compound & space group & case & observed & functional & remark & result \\
\hline
Fe$_{2}$IrZn & No. 65 & spins up-up-down & - & LDA & - & average DOS within approximately ±0.4 eV of the Fermi level 1.139 states/eV per atom; spin polarization near the Fermi level -5.80 %; maximum local spin moment 2.011 μB; energy relative to the FM-initialized state 48.92 meV per Fe atom \\
CdZnS$_{2}$ & No. 123 & on the lattice of CdZnSe2 & - & N12 & - & bulk modulus K 40 GPa \\
CuHg$_{2}$AlSe$_{4}$ & No. 8 & - & - & WC & doubtful: it includes the strain energy of another functional's geometry & formation enthalpy -0.4 eV atom⁻¹ \\
C6H4ClN3 & P-1 & at 1 GPa & C6H4ClN3 (P-1) at ambient pressure: volume = 10.63 Å³/atom (100 K, diffraction) & PET-OMAD-S+D3(BJ) (machine-learned potential) & - & atomic volume 10 Å3/atom \\